DFT results

monoclinic magnesium tin bromide Mg<sub>2</sub>SnBr<sub>6</sub> (C2/m), two-dimensional crystal, 2-layer stack by PBEsol+D3 -> ionization potential 6.26 eV
tetragonal BaBiO<sub>2</sub>Br (I4mm), (100) slab, 4.1-Å-thick slab by PBE+D3(BJ) -> CBM depth below vacuum 2.83 eV
Cd2HgTe3 (I-4m2), (100) surface, 9.4 Å film by WC -> calculated minimum direct band gap 0.988 eV
cubic tin sulfide SnS<sub>2</sub> (Fd-3m), (001) slab, 5.3-Å-thick slab by HSE06@PBE -> CBM depth below vacuum 4.57 eV; vs experiment: SnS2 (2H polytype, hexagonal layered, P-3m1): electron affinity = 4.16 eV (single crystal, (001) face, 300 K, IPES and XPS secondary electron cut-off)
monoclinic HfSSe (P2/m), two-dimensional crystal, 3-layer stack by PBE0@PBE -> CBM depth below vacuum 4.63 eV
Sc2Ni2In (P4/mbm), neutral Ni vacancy, 30-atom cell by GGA-PBE (remark: doubtful: the average over energy may be far from the value at the Fermi level itself, and can even change the other way) -> electronic DOS in a window of about ±0.4 eV centered on the Fermi energy 0.737 states/eV per atom
rhombohedral lanthanum iron aluminum oxide La<sub>2</sub>FeAlO<sub>6</sub> (R-3), (11-20) slab, 11.1-Å-thick slab by r²SCAN (remark: not the ground state) -> ionization potential 5.49 eV
trigonal titanium tantalum aluminum carbide Ti<sub>3</sub>Ta<sub>3</sub>Al<sub>2</sub>C<sub>4</sub> (P-3m1), neutral Ti<sub>i</sub> center, supercell of 48 atoms by GGA-PBEsol -> largest displacement magnitude among host-lattice atoms 1.748 Å
tetragonal NbWAl<sub>6</sub> intermetallic (P4/mmm) by r²SCAN -> electronic DOS in a window of about ±0.4 eV centered on the Fermi energy 0.402 states/eV per atom
tetragonal Fe<sub>2</sub>CoNi intermetallic (P4/mmm) by EAM (force field) (remark: without LO-TO splitting) -> highest Γ-point phonon frequency 278 1/cm
monoclinic VW<sub>3</sub>Ge<sub>2</sub>Si<sub>6</sub> (C2/m), Ga<sub>Si</sub> center (next to 1 Ge, 4 Si, 3 V and 2 W), 1 in every 18 substituted by GGA-PBEsol -> electronic DOS in a window of about ±0.4 eV centered on the Fermi energy 0.281 states/eV per atom
rhombohedral tantalum niobium carbide TaNbC<sub>2</sub> (R-3m), (10-10) slab, 5.4-Å-thick slab by GGA-PBEsol -> work function Φ 4.20 eV
monoclinic Cd<sub>2</sub>SeS (Cm) by PBEsol+D3 -> average volume per atom 25.8 A^3/atom
Sc2InN3 (P-3m1) by GGA-PBEsol -> cell length a 3.217 Å, unit-cell parameter c 7.765 Å, ρ 5.889 g/cm³, mean nearest-neighbor separation 2.246 Å, closest atom–atom distance 2.228 Å
trigonal platinum palladium nickel silicide PtPdNi<sub>2</sub>Si<sub>2</sub> (P3m1), (11-20) slab, 7.7-Å-thick slab by r²SCAN (remark: doubtful: it includes the strain energy of another functional's geometry) -> surface energy σ 1.51 J/m2
scandium aluminum nitride ScAlN<sub>2</sub>, film with its surfaces parallel to the (11-20) planes, parent-cubic {110} orientation, thickness of about 8 Å, with replacement of the outermost aluminum by indium by PW91 -> CBM depth below vacuum 3.41 eV